First-principles data

## Fe₂CoPd₉ (space group P4/mmm, No. 123), Ni-for-Co substitution, 1 in every 4 substituted
DFT-PBEsol results
energy of substitution: -0.23 eV

## Hf5C4N (space group Immm), (010) surface, 4.6 Å film
optB88-vdW results
D(E) averaged from about 0.2 eV below to about 0.2 eV above EF: 0.256 states/eV per atom

## ZrRhAs (space group P-62m)
PET-OMat-S (machine-learned potential) results
enthalpy of formation: -0.98 eV atom⁻¹

## Ba2PtInO6 (space group Fm-3m), P substituting for O, 1 in 24
hybrid DFT (HSE06) results
D(E) averaged from about 0.4 eV below to about 0.4 eV above EF: 0.413 states/eV per atom

## Ca₆TiO₈ (space group Fm3̄m, No. 225), neutral Ti-on-Ca antisite, 30-atom host supercell
hybrid DFT (HSE06) results
remark: doubtful: the cells may be in different spin or electronic states, so their differences needn't come from the stated change
theoretical width of the largest electronic gap close to EF: 1.613 eV

## TaNb₃AsP₃ (space group Cm, No. 8)
r²SCAN+SOC results
D(E) averaged from about 0.4 eV below to about 0.4 eV above EF: 0.211 states/eV per atom

## Rb2Se5 (space group C2/m), (010) surface, 12.7 Å film
hybrid DFT (HSE06) results
electron affinity: 3.04 eV

## WMo₃Se₈ (space group Imm2, No. 44)
hybrid DFT (HSE06) results
theoretical width of the largest electronic gap close to EF: 1.419 eV
theoretical occupied-unoccupied gap: 1.419 eV

## CuInS₂ (space group Pnma, No. 62)
SOGGA results
electron effective mass m*: 0.08 m₀
experiment: CuInS2 (I-42d): electron mass = 0.16 m_e

## KTl, (112̄0)-oriented slab, roughly 11 angstroms thick
HISS+SOC results
remark: doubtful: the gap is so narrow that the bands may be crossed or inverted
theoretical band gap: 0.12 eV

## AsPSe₃ (space group C2/m, No. 12)
rev-vdW-DF2 results
remark: doubtful
electron effective mass m*: 0.13 m₀

## CoCrAs2 (space group Pmn21), (100) surface, 3.5 Å film
DFT (r2SCAN) results
WF: 5.14 eV